Calculated properties

DFT-PBE predicts that a film, in (100) orientation, of iridium oxide IrO2 (thickness of about 9 Å, with substitution of the outermost O by S) has a work function Φ of 5.36 eV.

As measured, SiO2 (amorphous) has an electron affinity of 0.9 eV (300 K, approximate). DFT (LDA) gives the (001) face of low cristobalite (SiO2) (8.8 Å thick) an electron affinity of 4.86 eV.

DFT-HSE06 predicts that ordered Hg0.5Zn0.5S0.5Se0.5 in #156 has a computed band-gap energy of 1.14 eV.

DFT (LDA) predicts that GaAl5NP2As3 in #8 has a ΔHf of -0.49 eV atom⁻¹.

DFT-r2SCAN predicts that Pb2ZrNbO6 in Fm-3m (remark: doubtful: the cell and its end members may not have kept one structure) has an E_mix (ref. PbNbO3 and PbZrO3, both Pm-3m) of 14.05 meV atom⁻¹.

DFT-PBEsol gives Rb-site K in RbFe2As2 in I4/mmm (sublattice concentration 1/5) a length of lattice vector a of 3.694 Å, a c of 14.40 Å, a ⟨d⟩ from the doped site to its 20 NNs of 3.724 Å and a change in average atomic volume of -0.819 %.

DFT-PBEsol gives the (010) face of titanium iridium silicide TiIrSi2 in #26 (13.9 Å thick) a work function Φ of 4.75 eV.

PW91 gives Si6Sn3Ge2C in #143 (remark: doubtful: it includes the strain energy of another functional's geometry) a ΔHf of 0.21 eV atom⁻¹.

DFT-PBEsol gives the (001) surface of tetragonal WSi2 in I4/mmm (7.8 Å film) a near-Fermi-level density of states (DOS, window half-width ≈ 0.2 eV) of 0.614 states/eV per atom.

As measured, GeS (orthorhombic layered, Pnma) has an ionisation energy of 5.74 eV (XPS). DFT-PBE gives an atomically thin sheet of orthorhombic GeS (2 ML) a VBM depth below vacuum of 4.74 eV.

In experiments on Ag (Fm-3m), the mean surface energy is 1.12 J/m² (polycrystal). EAM (force field) gives the (0001) surface of hcp Ag in P63/mmc (9.7 Å film) a specific surface energy of 0.91 J m⁻².

LAK gives Hf3ZrO8 in I-42m a computed width of the largest electronic gap close to EF of 5.136 eV and a computed E_LUMO − E_HOMO of 5.136 eV.

DFT-PBEsol gives PdNiGeSi in Pmc21 a near-Fermi-level density of states (DOS, window half-width ≈ 0.2 eV) of 0.264 states/eV per atom.

DFT-r2SCAN predicts that CdAsP in I212121 has a cell volume per atom of 23.9 Å^3/atom.

DFT-PBEsol predicts that Zr2AlC MAX phase in P63/mmc has a near-Fermi-level density of states (DOS, window half-width ≈ 0.2 eV) of 0.338 states/eV per atom.

DFT-PBEsol gives ordered CdSe0.5S0.5 in #115 a mass per unit volume of 5.267 g/cc, a ⟨dNN⟩ of 2.561 Å, an average distance between S and its 4 nearest neighbours of 2.540 Å and an average distance between Se and its 4 nearest neighbours of 2.624 Å.

DFT-PBE gives the zirconium titanium nitride Zr2TiN3 in #164 a near-Fermi-level density of states (DOS, window half-width ≈ 0.4 eV) of 0.348 states/eV per atom.

WC predicts that the scandium gallium aluminum nitride Sc3Ga2AlN6 in #8 (remark: doubtful: it includes the strain energy of another functional's geometry) has a ΔHf of -1.48 eV atom⁻¹.

DFT-PBE predicts that Mo2Pt3Au3 in P4mm has a near-Fermi-level density of states (DOS, window half-width ≈ 0.4 eV) of 1.557 states/eV per atom.

DFT-PBEsol gives a neutral indium vacancy (VIn) in copper indium oxide CuIn2O4 in #141 (28-atom host supercell) a mean outward displacement of first-shell atoms from the defect site of 0.178 Å and a max. displacement of host atoms of 0.231 Å.

PBE+D3(BJ) gives In3Ga3Se5Te in Cm an electron effective mass of 0.08 m_e.

PET-OMAD-S (machine-learned potential) predicts that Nb5VAs2 in P-4m2 has a ΔHf of -0.37 eV atom⁻¹.

MACE-MPA-0 (machine-learned potential) predicts that the (11-20) face of zirconium niobium nitride ZrNbN2 in #187 (7.7 Å thick) has a specific surface energy of 2.03 J m⁻².

WC predicts that intermetallic LiCu in #123 has a ρ × λ parallel to the c axis of 8.819 10⁻¹⁶ Ω m².

MACE-MPA-0+D3(BJ) (machine-learned potential) gives an atomically thin sheet of orthorhombic PbO (2 ML) a cleavage energy of 0.47 J m⁻².

DFT-PBEsol predicts that substitutional gallium on the lithium site (GaLi) (next to 8 Li) in intermetallic Li3Au in #225 (substituted fraction x = 1/24) (remark: doubtful) has a ΔE_sub of -0.25 eV.

DFT-PBEsol gives the (100) surface of W2MoSi6 in Fmmm (6.8 Å film) a specific surface energy of 2.51 J m⁻².

In experiments on bulk HfO2 (phase not stated), the band gap is 5.68 eV (approximate value). HSE06@PBE gives anatase HfO2(100) surface in #141 (8.0 Å thick) a computed band-gap energy of 6.02 eV.

DFT-PBE gives substitutional germanium on the phosphorus site (GeP) in Ga4N3P in #156 (substituted fraction x = 1/4) a ΔE_sub of 1.14 eV.

DFT-PBE gives Si2CGe in #160 a near-Fermi-level density of states (DOS, window half-width ≈ 0.2 eV) of 0.099 states/eV per atom.

DFT (LDA) predicts that ScGaAl2N4 in P4mm has a computed band-gap energy of 0.67 eV.

PET-OMat-S (machine-learned potential) gives the (010) surface of WVO4 in Cmmm (3.4 Å film) a specific surface energy of 0.96 J m⁻².